First-principles data

compound, space group, theory, result, lab value
Na3LaO3, P-31m, DFT (r2SCAN), volume per atom 15.7 Å³ per atom, -
Co2FeSi, Fm-3m, OFR2, magnetization M 1.42 μ_B/atom, "saturation moment per atom = 1.492 μB (L2_1 Heusler, 5 K, SQUID magnetometry)"
PdInSb, P42/mmc, r²SCAN+rVV10, magnetization M 0.00 μ_B/atom, -
LiCuO2, C2/m, DFT (r2SCAN), formation enthalpy -1.25 eV atom⁻¹, -
Ba2NbVO6, I4/mmm, DFT (r2SCAN), formation enthalpy -3.12 eV atom⁻¹, -
Li5SbO5(010) surface, "C2/m, no. 12", DFT (r2SCAN), IP 5.66 eV, -
EuGe2-type calcium disilicide(10-11) surface, "P-3m1, no. 164", DFT (r2SCAN), WF 3.58 eV, -
CuAlGeSe4, "I-4, no. 82", AFQMC on cohesion (against r²SCAN+rVV10), cohesive energy correction ΔE_coh from AFQMC -0.11 eV atom⁻¹, -